Calculated properties

At the DFT-LDA level, D022 Ni₃Nb shows a DOS near EF (about ±0.2 eV) of 0.399 states/eV per atom and an average vF of 4.188 10⁵ m/s. At the DFT (PBEsol) level, Ta (space group Im-3m) (-1.5% biaxial strain in the (001) plane) shows a DOS near EF (about ±0.2 eV) of 1.292 states/eV per atom, an average vF of 6.152 10⁵ m/s, a free-carrier plasma energy averaged over all directions of 9.184 eV, an unscreened plasma energy in the basal plane of 9.300 eV, an intraband plasma energy for polarisation parallel to the c axis of 8.950 eV and a ⟨ρλ⟩ (orientational average) of 4.092 10⁻¹⁶ Ω m². In the lab, unstrained Ta (Im-3m) shows a plasma energy of 6.2 eV and a plasma energy of 7.2 eV (295 K, Drude fit). At the DFT-LDA level, ScS (space group Fm-3m) (on the lattice of YS) shows a DOS near EF (about ±0.2 eV) of 0.650 states/eV per atom, an average vF of 6.198 10⁵ m/s, a free-carrier plasma energy averaged over all directions of 5.857 eV and a ⟨ρλ⟩ (orientational average) of 9.395 10⁻¹⁶ Ω m². At the DFT (PBE) level, hcp La shows a DOS near EF (about ±0.2 eV) of 2.038 states/eV per atom and an average vF of 3.252 10⁵ m/s. According to DFT (PBE), YAs (space group Fm-3m) (with the lattice vectors of ScAs) has a DOS near EF (about ±0.2 eV) of 0.123 states/eV per atom, a free-carrier plasma energy averaged over all directions of 3.095 eV and a ⟨ρλ⟩ (orientational average) of 41.27 10⁻¹⁶ Ω m². According to r2SCAN+rVV10+SOC, SnInAg₂ (space group P4/mmm) has a DOS near EF (about ±0.2 eV) of 0.303 states/eV per atom and an average vF of 12.01 10⁵ m/s. According to DFT (PBEsol), Heusler SnNi₂Li has a DOS near EF (about ±0.2 eV) of 0.606 states/eV per atom, an average vF of 5.369 10⁵ m/s, an arithmetic mean of the Voigt and Reuss shear moduli of 30.28 GPa, a Young's modulus E in the Hill approximation of 84.06 GPa, an elastic modulus C11 of 131.8 GPa and an elastic modulus C12 of 122.0 GPa. According to DFT (PBE), L12 Ga₃Sc (space group Pm-3m) (-2.25% isotropic strain within the (111) plane) has a DOS near EF (about ±0.2 eV) of 0.434 states/eV per atom, an energy relative to the unstrained structure of 8.463 meV atom⁻¹ and an average in-plane normal stress (+ tensile, − compressive) of -3.375 GPa.